First-principles data

| Compound | Symmetry | System | Theory | Remark | Result | expt. |
|---|---|---|---|---|---|---|
| Ti7Rh | Immm | (010) surface, 11.2 Å film | DFT (r2SCAN) | - | E_vac − E_F 4.41 eV | - |
| NZr3(11-20) slab | R-3c | 14.0 Å thick film | hybrid DFT (HSE06) | doubtful: it includes the strain energy of another functional's geometry | surface energy 2.40 J m⁻² | - |
| Rh9Sc2Ta | P4/mmm | neutral tantalum monovacancy, vs. pure elements, 48 atoms/cell | DFT (r2SCAN) | - | E_f 4.71 eV | - |
| AgIn5Y | P4/mmm | - | hybrid DFT (HSE06) | - | N(E) within ~0.4 eV of E_F 0.360 states/eV per atom | - |
| Mg2VO4 | Fd-3m | Cr substituting for V, 1 in 4 | DFT (LDA) | - | N(E) within ~0.4 eV of E_F 0.357 states/eV per atom; spin polarization P close to the Fermi level 98.27 %; total spin magnetic moment of the cell 4.998 μ_B; largest on-site spin moment 1.992 μ_B | - |
| Ti2Mo3S10 | Cm | sheet, 1 layer | rVV10 | - | enthalpy of formation -0.98 eV atom⁻¹ | - |
| RuPdP | F-43m | (110) surface, 3.9 Å film | DFT-PBEsol | - | surface energy 1.88 J m⁻² | - |
| Co2PdNi | I-4m2 | (100) surface, 7.3 Å film | BLYP | - | N(E) within ~0.2 eV of E_F 1.263 states/eV per atom; spin polarization P close to the Fermi level -74.01 %; largest on-site spin moment 1.946 μ_B | - |
| In2O5Ti | Cmcm | neutral titanium monovacancy, vs. pure elements, 32 atoms/cell | TM | doubtful: it includes the strain energy of another functional's geometry | E_f 12.67 eV | - |
| Al3Ga3Y2 | Pmmm | neutral aluminum antisite on the yttrium site, 32-atom supercell | WC | - | N(E) within ~0.4 eV of E_F 0.392 states/eV per atom | - |
| Ca3MgGe8O20 | Pm | - | DFT-PBEsol | - | ΔH_mix relative to CaGe2O5 (Pbam) and MgGe2O5 (Pbam) 3.971 meV/atom | - |
| Cu4YZn2(100) slab | I4/mmm | 12.7 Å thick film | vdW-DF-cx | - | N(E) within ~0.2 eV of E_F 0.390 states/eV per atom | - |
| Nb2GaC MAX phase | P63/mmc | Bi substituting for Nb, 1 in 16 | N12 | - | N(E) within ~0.4 eV of E_F 0.437 states/eV per atom | - |
| Pb8Se3Te5 | P2/m | neutral Te vacancy (site 1 of 3), 32-atom cell | DFT (r2SCAN) | - | theoretical energy of the lowest unoccupied state relative to the highest occupied state 0.195 eV | - |
| Na2SSb2Se3 | Pm | - | PET-OMat-S (machine-learned potential) | - | bulk elastic modulus 33 GPa | - |
| AgAuCu3In4Pd3 | P3m1 | - | DFT (r2SCAN) | - | density 10.60 g/cm³; nearest-neighbor distance averaged over all atoms 2.694 angstrom; lattice parameter a 4.464 angstrom; lattice parameter c 11.57 angstrom; mean bond length at the Cu site for 14-fold coordination 2.946 angstrom; mean bond length at the Au site for 14-fold coordination 3.020 angstrom | - |
| Ca4Mg | I4/m | - | r2SCAN+rVV10 | - | mean atomic volume 38.3 A^3/atom | - |
| CGaTa2 MAX phase | - | cobalt on the tantalum site, on 1 of 16 sublattice sites | DFT (r2SCAN) | - | energy of substitution 2.25 eV | - |
| HgTe2Zn(110) slab | I-42d | 8.9 Å thick film | MS-B86bl | - | ionization potential 5.00 eV | - |
| Ga2AlN2As | Imm2 | Mg substituting for Al, 1 in 5 | DFT (r2SCAN) | - | N(E) within ~0.4 eV of E_F 0.097 states/eV per atom | - |
| FeMn4Ta5 | P4/mmm | - | PET-OMat-S (machine-learned potential) | without LO-TO splitting | highest phonon wavenumber at q = 0 (without LO–TO splitting) 286 1/cm | - |
| FeGe | Pm-3m | - | rMS-RPBEl | - | mean atomic volume 11.7 A^3/atom | FeGe (P213): volume = 12.89 Å³/atom (diffraction) |
| Co2Pt2Cu | Imm2 | (010) surface, 7.2 Å film | DFT-PBEsol | - | N(E) within ~0.2 eV of E_F 1.018 states/eV per atom; spin polarization P close to the Fermi level -56.69 %; largest on-site spin moment 1.961 μ_B | - |
| CuZn3Ga | Cmcm | (100) surface, 4.3 Å film | DFT (LDA) | - | N(E) within ~0.2 eV of E_F 0.370 states/eV per atom | - |
| Cu2SnTe3(010) slab | Imm2 | 19.3 Å thick film | WC | - | surface energy 0.40 J m⁻² | - |
| MgPd3Y2 | P4/mmm | - | DFT-PBEsol | - | mean atomic volume 19.1 A^3/atom | - |
| mitrofanovite Pt3Te4 | - | lithium on the platinum site (next to 3 Pt and 3 Te), on 1 of 12 sublattice sites | DFT-PBEsol | - | energy of substitution 0.64 eV | - |
| CuPt2Si2Sr | - | (10-10) surface slab, ca. 11 Å thick, in the ordered crystal's own setting, outermost Pt sites occupied by Co | hybrid DFT (HSE06) | - | N(E) within ~0.2 eV of E_F 0.248 states/eV per atom; largest on-site spin moment 1.882 μ_B | - |
| AgCs2I6La | - | (10-10) surface slab, ca. 7 Å thick, outermost iodine exchanged for bromine | HSEsol | - | ionization potential 5.84 eV | - |
| CoRuSc2 | P4/mmm | - | DFT (r2SCAN) | - | lattice parameter a 3.154 angstrom; lattice parameter c 6.282 angstrom; density 6.640 g/cm³; nearest-neighbor distance averaged over all atoms 2.723 angstrom; minimum distance between any two atoms 2.718 angstrom | - |
| CdS3SeTeZn4 | C2 | - | DFT-PBEsol | - | hole eff. mass (directional harmonic avg.) 0.476 m_0; ΔH_mix relative to CdZn4Se4Te (Imm2) and CdZn4S4Te (Imm2) 4.881 meV/atom | - |
| Co2Ni3Si10 | I4/mmm | - | DFT-PBEsol | - | N(E) within ~0.4 eV of E_F 0.179 states/eV per atom; G_VRH 80.15 GPa; modulus of elasticity (Hill average) 209.1 GPa; C11 301.6 GPa; C12 86.34 GPa; C13 144.9 GPa | - |